DFT results

| Crystal | Space group | System | measured | Method | Remark | Cell volume per atom [Å^3/atom] |
|---|---|---|---|---|---|---|
| CdMoN2 | P63mc, no. 186 | - | - | SCAN | - | 11.9 |
| Sc3Al | Pm-3m, no. 221 | - | - | GGA-PBEsol | - | 20.9 |
| molybdenum diselenide | P-6m2, no. 187 | at p = 0.5 GPa | - | GFN1-xTB (tight binding) | doubtful: it relaxed to a cell whose proportions differ from the given one's by over 8% | 21.5 |
| nickel tantalate | P42/mnm, no. 136 | - | volume 11.33 Å³/atom (diffraction) | GGA-PBEsol | - | 11.2 |
| Pb2CdSnTe4 | F222, no. 22 | - | - | PET-OMat-S (machine-learned potential) | - | 33.2 |
| IBr3 | P-1, no. 2 | at p = 2 GPa | - | rev-vdW-DF2 | - | 30.5 |
| LiPbTeF | P4/nmm | - | - | SevenNet-l3i5 (machine-learned potential) | - | 22.4 |
| C2H7NS | Cc | at 4.5 GPa | C2H7NS (Cc) at ambient pressure: volume 9.54 Å³/atom (193 K, diffraction) | PET-OMat-S+D3(BJ) (machine-learned potential) | - | 7.7 |
| B2Br3I3 | Pm | at 6 GPa | - | rev-vdW-DF2 | - | 25.4 |
| C4H4N8O2 | P21/c, no. 14 | -2.4% axial strain in the [001] direction | unstrained C4H4N8O2 (P21/c): volume 10.03 Å³/atom (153 K, diffraction) | rVV10 | - | 9.9 |
| CrRh3 | Pm-3m, no. 221 | +2% equibiaxial strain in (001) | - | MACE-MPA-0 (machine-learned potential) | - | 14.1 |
| HfCrN | P4/nmm | +1% uniaxial strain along [001] | - | PET-OMAD-S (machine-learned potential) | - | 11.7 |
| Re2Ag | Fmmm | - | - | r²SCAN+rVV10 | - | 15.7 |
| Pb7Se3Te4 | R-3m, no. 166 | ordered, space group R-3m, 43% unlike pairs | - | GGA-PBEsol | - | 31.2 |
| MnAu9Ni2 | P4/mmm, no. 123 | - | - | PET-OMat-S (machine-learned potential) | - | 16.5 |
| Sn3Zr2SSe9 | P3m1, no. 156 | - | - | r²SCAN+D3(BJ) | - | 25.6 |
| RuI3 | P-31m | - | - | rVV10 | - | 32.9 |
| La2PdAuAg4 | P1, no. 1 | ordered, space group P1, 67% unlike pairs | - | GGA-PBEsol | - | 20.6 |
| InAl5As3P3 | P3m1 | - | - | CHGNet 0.3.0 (machine-learned potential) | - | 22.9 |
| Pd2Ni3In2 | C2/m, no. 12 | - | - | r²SCAN | - | 14.4 |
| carbon disulfide | C2/c, no. 15 | - | - | r²SCAN+D3(BJ) | - | 26.5 |
| chalcopyrite magnesium germanium arsenide | - | at p = 0.5 GPa | - | GGA-PBEsol | - | 24.4 |
| C2N2S | Cmce | - | C2N2S (Pbca): volume 18.88 Å³/atom (diffraction) | r²SCAN+D4 | - | 19.6 |
| Nb8Fe | I4/mmm | - | - | GGA-PBEsol | - | 16.6 |
| CoPt2Ni3Si6 | P4mm, no. 99 | -0.5% axial strain in the [110] direction | - | MACE-MPA-0 (machine-learned potential) | - | 12.6 |
| C6H4ClN3 | P-1, no. 2 | - | volume 10.63 Å³/atom (100 K, diffraction) | rVV10 | - | 10.4 |
| Mg3YLu2Pd2Au | Amm2 | - | - | r²SCAN | - | 21.3 |
| AuPd2AgSn2 | P3m1 | - | - | PET-OMat-S (machine-learned potential) | - | 18.6 |
| wolframite-type gallium tantalate | - | +1% equibiaxial strain in (010) | - | r²SCAN | - | 10.7 |
| Sc3SiS2 | Immm, no. 71 | -1% equibiaxial strain in (001) | - | r²SCAN+D3(BJ) | - | 18.1 |
| CrB-type niobium monoboride | Cmcm, no. 63 | - | volume 11.39 Å³/atom (diffraction) | rSCAN | - | 11.4 |
| CrMnPt4Al2 | P4/mmm, no. 123 | - | - | OFR2 | not the ground state | 14.3 |